Computed values

TaNb3V4Al4 (Pmm2), +0.5% biaxial strain in the (001) plane
functional: DFT-PBEsol
mean atomic volume: 15.3 A^3/atom

Al₂Ba₂GeSiZn₄ (Amm2), -0.75% strain applied along the [001] axis
functional: DFT (LDA)
theoretical electronic band gap: 0.00 eV

Mg2Zn2CdS5 (Cm)
functional: DFT-r2SCAN
enthalpy of formation: -1.22 eV atom⁻¹

NiAs-type NiS
functional: AM05
density of states within about 0.2 eV of the Fermi energy: 0.597 states/eV per atom

Cl₄Na₂Yb (I4/mmm)
functional: DFT-HSE06
effective mass of electrons: 0.47 mₑ

scheelite LuO₄V
functional: DFT-r2SCAN
mean atomic volume: 11.3 A^3/atom
observed: LuO4V (I41/amd): volume = 12.80 Å³/atom (298 K, diffraction)

F₆Ge₂Pb (C2/m)
functional: DFT-PBEsol
remark: without LO-TO splitting
ω_max(Γ): 517 cm^-1

Br₄Ge (I4̄2m)
functional: r2SCAN+D3(BJ)
theoretical electronic band gap: 3.36 eV